First-principles data

ordered Sn0.25Ge0.75O2 (space group Cmmm) / PBEsol / calculated lowest direct bandgap 0.548 eV
ordered Ba0.5Sr0.5NbO3 (space group P4/mmm) / LAK (remark: doubtful) / near-Fermi-level density of states (DOS, window half-width ≈ 0.2 eV) 0.261 states/eV per atom
NbMo (space group Cmmm), under biaxial strain of -3% in the (001) plane / LDA / near-Fermi-level density of states (DOS, window half-width ≈ 0.2 eV) 0.582 states/eV per atom / mean carrier speed at the Fermi energy 8.021 10⁵ m/s / energy difference ΔE with respect to the unstrained lattice 34.65 meV per atom / direction-averaged in-plane stress σip (positive for tension) -11.58 GPa
Li3SbNi2O6 (space group C2/c) / PBE / distance from lithium to the closest atom in its first coordination shell 1.983 angstrom / distance from Li to its farthest first-shell neighbor 2.280 angstrom
RuFe3Si4 (space group R3) / PET-OMat-S (machine-learned potential) / volume per atom 11.6 A^3/atom
ordered Pb2ZnSe0.5Te2.5 (space group Pm), uniaxial [100] strain of +0.5% / PBE0@PBE / calculated energy gap 1.61 eV
InAlO3 (space group P63/mmc), under biaxial strain of +1.5% in the (0001) plane / PBE / calculated energy gap 2.23 eV
Zn4Te2SSe (space group Amm2), at 6 GPa / PET-OMat-S+D3(BJ) (machine-learned potential) / volume per atom 22.5 A^3/atom
CuInP2Se6, two-dimensional (2D) nanosheet, uniaxial ε = -2% along the shortest lattice translation / PBEsol (remark: doubtful: the cell may not be fully relaxed) / harmonic average of the effective mass of holes over crystal directions 0.488 mₑ / energy difference ΔE with respect to the unstrained lattice 2.412 meV per atom / uniaxial membrane stress (negative in compression) -1.131 N/m
wurtzite InSb (space group P63mc), +0.8% uniaxial strain along [1-100] / PBE / mean ε_trans -0.213 %
Si2GeO6 (space group C222), +1.5% biaxial strain in the (001) plane / vdW-DF2 (remark: doubtful) / harmonic average of the effective mass of holes over crystal directions 2.801 mₑ
Ti2TaVSe8 (space group Cmm2) / PBE+U / net magnetization 0.17 Bohr magnetons per atom
CoRu2 (space group Fm-3m), cell parameters taken from CoCu2 / optB86b-vdW / calculated energy gap 0.00 eV
WMoN2 (space group P3m1), +1.2% uniaxial strain along [11-20] / PBEsol / mean ε_trans -0.293 %
corundum-type Mg4Ta2O9, under biaxial strain of +1.5% in the (11-20) plane / PET-OMat-S (machine-learned potential) / volume per atom 11.3 A^3/atom; vs experimental value: unstrained Mg4Ta2O9 (P-3c1): volume 10.82 Å³/atom (diffraction)
Na5CoSO2 (space group P4/mmm), under biaxial strain of -1% in the (001) plane / vdW-DF-cx / largest atomic spin magnetic moment 1.701 μB
CsPbBrCl2 (space group P4/mmm) / PBE / volume per atom 39.5 A^3/atom
LaAlGe (space group I41md) / vdW-DF-cx / calculated energy gap 0.00 eV; vs experimental value: band gap 0 eV (a metal, no gap)
WHfO4 (space group Cmmm), on the lattice of WTiO4 / PBE / average nearest-neighbor distance 1.978 angstrom / avg. NN distance at the Hf site (6 neighbors) 2.020 angstrom
In2SbI, two-dimensional (2D) nanosheet / PBEsol (remark: doubtful) / conduction band minimum below the vacuum level 2.85 eV
NaSbSeTe, two-dimensional (2D) nanosheet, uniaxial ε = -1.2% along the shortest lattice translation / RPBE / valence band maximum below the vacuum level 4.81 eV
Eu6CdIn (space group P-6m2) / PBEsol / largest atomic spin magnetic moment 7.009 μB
In5AlAs6 (space group Cm), +3% uniaxial strain along [100], other dimensions held / PBE / energy difference ΔE with respect to the unstrained lattice 7.313 meV per atom / uniaxial stress (tension positive) 2.679 GPa
Cs2AuPCl6 (space group P4/mmm) / r²SCAN+D3(BJ) / formation energy -1.26 eV/atom